Simulation summary

compound & space group & system & lab value & functional & remark & result \\
\hline
tetragonal SrNi$_{2}$Si$_{2}$N & I4/mmm & uniaxially strained by +2% along [100] & - & MACE-MPA-0 (machine-learned potential) & without LO-TO splitting & ω$_{max}$(Γ) 707 cm-1 \\
monoclinic Cd$_{4}$Al$_{2}$AsPN$_{8}$ & Pm & - & - & LDA & - & calculated electronic band gap 1.07 eV \\
triclinic Hg$_{2}$AsI$_{2}$ & P$\bar{1}$ & external pressure of 4 GPa & - & r2SCAN+D3(BJ) & without LO-TO splitting & ω$_{max}$(Γ) 259 cm-1 \\
tetragonal Cu$_{2}$HgTiS$_{4}$ & I$\bar{4}$2m & - & - & r²SCAN & - & V/N 20.2 Å3/atom \\
RbTaF6 & Fm-3m & - & - & r2SCAN+D3(BJ)-ATM & - & calculated electronic band gap 7.29 eV \\
orthorhombic K$_{2}$ZnSe$_{2}$ & Ibam & keeping the K$_{2}$ZnTe$_{2}$ lattice & - & DD-RSH-CAM & - & calculated electronic band gap 3.46 eV \\
dehydroxylated pyrophyllite (Al$_{2}$Si$_{4}$O$_{11}$) & P$\bar{1}$ & - & volume = 13.06 Å³/atom (diffraction) & r2SCAN+D3(BJ) & - & V/N 12.8 Å3/atom \\
tetragonal MoNi$_{2}$Al & P4/mmm & - & - & LDA & doubtful & average v$_{F}$ 3.515 10⁵ m/s \\
cubic Mg$_{3}$Ca & Pm$\bar{3}$m & keeping the Mg$_{3}$Y lattice & - & LDA & doubtful & average v$_{F}$ 6.967 10⁵ m/s \\
Al4P3N & Pm-3m & - & - & LDA & - & polycrystalline shear wave velocity 4.913 km s⁻¹; Debye temperature Θ$_{D}$ from the average sound velocity 674.1 K \\
cubic NbOsSb & F$\bar{4}$3m & - & - & HSE06 & - & calculated E$_{g}$^dir 2.297 eV; direction-averaged hole mass m$_{h}$ (harmonic mean) 0.488 mₑ; polycrystalline shear modulus in the Voigt-Reuss-Hill approximation 87.18 GPa; VRH Young's modulus 229.6 GPa; c$_{11}$ 324.1 GPa; c$_{12}$ 151.4 GPa \\
rhombohedral La$_{6}$IrO$_{12}$ & R$\bar{3}$ & uniaxially strained by +0.8% along [0001] & - & HSE06 & - & net spin moment 0.16 μ_B/atom \\
tetragonal Na$_{2}$CaMgAs$_{2}$ & P$\bar{4}$m2 & - & - & r²SCAN & - & mass density 2.755 g/cm^3; average nearest-neighbour interatomic distance 2.845 Å; unit-cell parameter a 4.667 Å; lattice parameter c 7.200 Å; average distance from the Na site to its 14 nearest neighbors 3.606 Å \\
tetragonal Ba$_{4}$SbTe$_{2}$Cl & I4/mmm & - & - & r2SCAN+D3(BJ) & doubtful & electron band mass 0.39 mₑ \\
tetragonal Ta$_{4}$W$_{3}$ & I4/mmm & - & - & WC & - & mean density of states in a window of roughly ±0.2 eV centred on E$_{F}$ 0.856 states/eV per atom \\
orthorhombic Sc$_{2}$InN$_{3}$ & Pmmm & - & - & HSE06 & - & ΔH$_{f}$ -1.27 eV/atom \\
orthorhombic Pb$_{2}$Nb$_{2}$O$_{7}$ & Cmc2$_{1}$ & - & - & HSE06 & without LO-TO splitting & ω$_{max}$(Γ) 878 cm-1 \\
hexagonal LaRu$_{3}$B$_{2}$ & P6/mmm & - & - & r²SCAN & - & ΔH$_{f}$ -0.45 eV/atom \\
rhombohedral Cd$_{4}$Zn$_{3}$S$_{5}$Te$_{2}$ & R3m & - & - & Stillinger-Weber (force field) & - & lowest optical phonon frequency at Γ (imaginary shown as negative) 29.74 cm-1 \\
tetragonal NaLaVO$_{4}$ & P4/nmm & uniaxially strained by -1.5% along [001] & - & HSE06 & not the ground state & maximum spin magnetic moment on a single atom 0.768 Bohr magnetons; E(ε) − E(0) 0.784 meV atom⁻¹; σ (uniaxial, tension positive) -1.329 GPa \\
triclinic Ga$_{4}$Se$_{3}$S$_{5}$ & P1 & (001) biaxial strain, ε = -2.4% & - & LDA & - & V/N 21.0 Å3/atom \\
monoclinic In$_{2}$AsSb & C2/m & - & InAs0.50Sb0.50 (alloy, zinc blende, F-43m): band gap = 0.11 eV (film, 5 K, magneto-infrared transmission) & LDA & - & calculated electronic band gap 0.00 eV \\
RbScGeCl6 & P312 & -0.75% biaxial strain in the (10-10) plane & - & MACE-MPA-0 (machine-learned potential) & - & lowest optical phonon frequency at Γ (imaginary shown as negative) -25.69 cm-1 \\
monoclinic Ba$_{3}$SrGe$_{2}$Te$_{8}$ & Pm & - & - & LDA & - & direction-averaged hole mass m$_{h}$ (harmonic mean) 0.297 mₑ \\